According to PET-OMat-S (machine-learned potential), U2Ru2Ga [P4/mbm] has a mean atomic volume of 18.9 Å3/atom.
According to HSE06, Zr3GeO8 [I-42m] has a mean atomic volume of 10.9 Å3/atom. Experiment gives it a volume of 10.91 Å³/atom (diffraction).
According to PBEsol, MgCdBe2S4 [P3m1] has a mean atomic volume of 18.6 Å3/atom.
At the r2SCAN level, ScPt6Ag [P4/mmm] (+0.8% biaxial strain in the (001) plane) shows a mean atomic volume of 15.8 Å3/atom.
At the OFR2 level, InSb (indium antimonide) [C2/m] shows a mean atomic volume of 26.4 Å3/atom. When InSb (F-43m) is measured, the volume is 34.12 Å³/atom (diffraction).
At the PET-OMAD-S+D3(BJ) (machine-learned potential) level, Be3ZnTe3S [R3m] (Cm order with 50% unlike pairs) shows a mean atomic volume of 20.6 Å3/atom.
According to MEAM (force field), V2Pt3 [Immm] (-3% biaxial strain in the (100) plane) has a mean atomic volume of 13.6 Å3/atom.
According to AM05, stannite-type Cu2ZnSiTe4 (+3% biaxial strain in the (110) plane) has a mean atomic volume of 27.3 Å3/atom.